Calculated properties

omega-phase titanium (+1% uniaxial strain along [1-100], other dimensions held) was studied in PBEsol, where its density of states within about 0.2 eV of the Fermi level equals 0.954 states/eV per atom, its mean Fermi velocity equals 2.241 10⁵ m/s, its Drude plasma energy (mean over directions) equals 3.133 eV, its resistivity times mean free path, ρλ (mean over directions) equals 14.92 10⁻¹⁶ Ω m², its energy relative to the unstrained cell equals 1.029 meV/atom and its uniaxial stress, positive in tension equals 2.024 GPa. When unstrained Ti (P63/mmc) is measured, the plasma energy is 2.52 eV (Drude fit by eye to infrared optical constants). A15 trivanadium silicide (Pm$\bar{3}$n) was studied in PBEsol, where its density of states within about 0.2 eV of the Fermi level equals 1.483 states/eV per atom, its shear modulus (Hill average) equals 34.93 GPa, its Young's modulus (Hill average) equals 99.24 GPa, its elastic constant C11 equals 231.0 GPa, its elastic constant C12 equals 197.2 GPa and its elastic constant C44 equals 56.49 GPa. When it is measured, the Young's modulus is 213 GPa (ultrasonic), the C11 is 233.6 GPa (single crystal, 77 K, ultrasonic), the C12 is 151 GPa (single crystal, 77 K, ultrasonic) and the C44 is 81 GPa (300 K). C54-titanium disilicide (at 6 GPa) was studied in r2SCAN, where its density of states within about 0.2 eV of the Fermi level equals 0.333 states/eV per atom, its Drude plasma energy (mean over directions) equals 5.434 eV and its resistivity times mean free path, ρλ (mean over directions) equals 11.91 10⁻¹⁶ Ω m². Experimentally, TiSi2 (Fddd) at ambient pressure has a plasma energy of 4.2 eV (Drude fit to optical constants). hcp zirconium was studied in WC, where its density of states within about 0.2 eV of the Fermi level equals 1.012 states/eV per atom and its mean Fermi velocity equals 3.394 10⁵ m/s. rutile-type rhodium dioxide (at 1.5 GPa) was studied in PBE, where its density of states within about 0.2 eV of the Fermi level equals 0.646 states/eV per atom. alpha-molybdenum diboride was studied in PBE, where its density of states within about 0.2 eV of the Fermi level equals 0.503 states/eV per atom and its mean Fermi velocity equals 6.369 10⁵ m/s. hcp cadmium (P6$_3$/mmc) was studied in PBE, where its density of states within about 0.2 eV of the Fermi level equals 0.299 states/eV per atom and its mean Fermi velocity equals 11.90 10⁵ m/s. L11 PtCu (R$\bar{3}$m) was studied in PBE (remark: doubtful), where its density of states within about 0.2 eV of the Fermi level equals 0.413 states/eV per atom. AgCu$_2$Sn (P$\bar{6}$m2) was studied in PBE, where its density of states within about 0.2 eV of the Fermi level equals 0.424 states/eV per atom and its mean Fermi velocity equals 9.246 10⁵ m/s. Within r2SCAN, ordered Hf$_{0.5}$Zr$_{0.5}$TiN (Amm2) is found to have a density of states within about 0.2 eV of the Fermi level of 0.447 states/eV per atom, a Drude plasma energy (mean over directions) of 3.690 eV and a resistivity times mean free path, ρλ (mean over directions) of 14.83 10⁻¹⁶ Ω m². Within RPBE, AlCu (P-6m2) is found to have a density of states within about 0.2 eV of the Fermi level of 0.233 states/eV per atom, a mean Fermi velocity of 8.906 10⁵ m/s, a Drude plasma energy (mean over directions) of 6.330 eV, a Drude plasma energy (in the basal plane) of 6.290 eV, a Drude plasma energy (along c) of 6.410 eV and a resistivity times mean free path, ρλ (mean over directions) of 12.58 10⁻¹⁶ Ω m². silver indium selenide (R$\bar{3}$m) (on the lattice of NaInSe2) was studied in PBE, where its density of states within about 0.2 eV of the Fermi level equals 0.263 states/eV per atom and its mean Fermi velocity equals 3.746 10⁵ m/s. alpha-aluminum (+1% uniaxial strain along [001]) was studied in r2SCAN, where its density of states within about 0.2 eV of the Fermi level equals 0.365 states/eV per atom, its mean Fermi velocity equals 14.98 10⁵ m/s, its Drude plasma energy (mean over directions) equals 12.33 eV, its Drude plasma energy (in the basal plane) equals 12.28 eV, its Drude plasma energy (along c) equals 12.42 eV and its resistivity times mean free path, ρλ (mean over directions) equals 5.381 10⁻¹⁶ Ω m². Experimentally, unstrained Al (Fm-3m) has a plasma energy of 15.3 eV (Drude fit to optical data), a plasma energy of 14.9 eV, a plasma energy of 14.98 eV and a product of resistivity and mean free path of 7.6 10⁻¹⁶ Ω m² (single crystal, by Fuchs' model, residual resistivity against thickness). Within PBEsol, AuCu3-type ScGa$_3$ is found to have a density of states within about 0.2 eV of the Fermi level of 0.432 states/eV per atom, a shear modulus (Hill average) of 44.02 GPa, a Young's modulus (Hill average) of 112.2 GPa, an elastic constant C11 of 146.6 GPa, an elastic constant C12 of 51.37 GPa and an elastic constant C44 of 41.77 GPa. scandium phosphide (Fm$\bar{3}$m) (on the lattice of ScAs) was studied in LDA, where its density of states within about 0.2 eV of the Fermi level equals 0.133 states/eV per atom. Within r2SCAN, TiWC (P3m1) is found to have a density of states within about 0.2 eV of the Fermi level of 0.244 states/eV per atom, a mean Fermi velocity of 2.373 10⁵ m/s, a Drude plasma energy (mean over directions) of 1.561 eV, a Drude plasma energy (in the basal plane) of 1.498 eV, a Drude plasma energy (along c) of 1.680 eV and a resistivity times mean free path, ρλ (mean over directions) of 52.38 10⁻¹⁶ Ω m².